formula; symmetry; expt.; theory; result
Pd3 S2 Tl2; R-3m; -; r2SCAN; "unscreened plasma frequency ω_p from the r²SCAN functional 2.87 eV; r2SCAN resistivity of a square wire of width 8 nm at 300 K 100.3 μΩ cm; phonon-limited resistivity at 77 K from the Ziman formula (r2SCAN) 14.24 μΩ cm; phonon-limited temperature coefficient of resistivity α (r2SCAN, 300 K) 0.35 % per K; electron momentum relaxation time at 300 K (Drude model) 8.6 fs; r2SCAN electrical resistivity anisotropy ratio (max/min) 1.06"
strontium hexaborate; Cm; -; r2SCAN; ε_∞ 2.08
Li4Cd3ZnP4; P-43m; -; r2SCAN; mean atomic volume 18 A^3/atom
Ba1 Li4 Zn4; P-3m1; -; r2SCAN; formation energy -0.1 eV atom⁻¹
H4 Li2 Pt1; I4/mmm; -; r2SCAN; "mass per unit volume 5.36 g/cm3; cohesion energy 3.07 eV atom⁻¹"
tin dithiocyanate; P-1; optical gap 3.37 eV (powder, diffuse reflectance); HSE06; calculated band-gap energy 3.2 eV
Au1 Cu4 Ti1; F-43m; -; r2SCAN; magnetic moment 0.0 μ_B/atom
Cu1 Sc1 Si1; Pnma; -; r2SCAN+rVV10; "mean absorption cross section per unit volume of a small sphere in water at wavelengths from 700 to 1350 nm 4.6 μm² per μm³; mean absorption cross section per unit volume of a small sphere in water at wavelengths from 400 to 700 nm 14.7 μm² per μm³"
H3 Li1 Pd1; Pm-3m; -; r2SCAN; calculated band-gap energy 0.0 eV
As2 La1 Ni1 Rh1; P4/nmm; -; r2SCAN; magnetic moment 0.0 μ_B/atom
B2 Ir2 Pr1; Fddd; -; PBEsol, at 300 K with vibrations; vibrationally corrected PBEsol equilibrium volume at 300 K 15.00 A^3/atom
Ac1 Al1 O3; Pm-3m; -; HSE06; calculated E_g (direct) 5.59 eV